Computed values

crystal, space group, system, functional, remark, result, expt.
magnesium acetylide (MgC₂), P4₂/mnm, "Ba substitutional on Mg (Ba(Mg)), substituted fraction x = 1/8", HSE06, -, a-axis length 4.080 Å; lattice constant c 5.149 Å; average of the 2 shortest interatomic distances from the doping site 2.672 Å; ΔV/V (per-atom volumes) 12.20 %, -
Ta₅NbW₆, Immm, "(001) slab, 6.8 Å thick layer", HSE06, "doubtful: the k-mesh, or the interpolation on it, may be too coarse", electron work function 5.0 eV, -
Y₄Al₂O, I4/mmm, "(100) slab, 9.1 Å thick layer", SOGGA, doubtful: it includes the strain energy of another functional's geometry, surface formation energy 1.2 J/m2, -
CsRbLa₂O₄, P6̄m2, "Ba substitutional on La (Ba(La)), substituted fraction x = 1/8", r2SCAN, -, substitution energy E_sub 4.4 eV, -
Cs₄TlBi₃, Pmm2, "neutral interstitial F atom (Fᵢ), 32-atom supercell, referenced to the pure elements", r2SCAN, -, E_f -4.5 eV, -
AgInSeSO8, Cm, -, HSE03, -, calculated energy band gap 3.0 eV, -
In6GaP4As3, Cm, "S substituting for As (next to 4 In), 1 in 9", PBEsol, -, substitution energy E_sub -0.2 eV, -
Mo3ReS5Se3, Cm, "neutral S vacancy (site 1 of 5), 24-atom cell, from the pure elements", MACE-MPA-0 (machine-learned potential), doubtful: it includes the strain energy of another functional's geometry, E_f 2.6 eV, -
zircon-type lutetium orthovanadate, I4₁/amd, -, DD-RSH-CAM, -, calculated largest spacing between adjacent energy levels near the Fermi level 6.229 eV; calculated E_LUMO − E_HOMO 6.229 eV, band gap 3.8 eV (single crystal)
L12 Fe₃Ga, -, -, PBEsol, -, mean density of states in a window of roughly ±0.4 eV centred on E_F 0.676 states/eV per atom; spin polarisation near the Fermi level -14.36 %; largest local spin magnetic moment μ_spin 2.345 Bohr magnetons, "Fe3Ga (Fm-3m): ordered moment 2.18 μB (for Fe, 298 K, site D)"
GaAl6NP6, Cm, "Cd substituting for Al (site 2 of 6), 1 in 18", PBEsol, doubtful, substitution energy E_sub 1.9 eV, -
zinc molybdate (ZnMoO₄), P2₁/c, "vanadium substitutional on Mo, substituted fraction x = 1/4", CAM-B3LYP, doubtful, calculated largest spacing between adjacent energy levels near the Fermi level 5.498 eV, "ZnMoO4 (P2/c): optical gap 3.17 eV (at an unstated temperature, by optical absorption, on a powder of microcrystals)"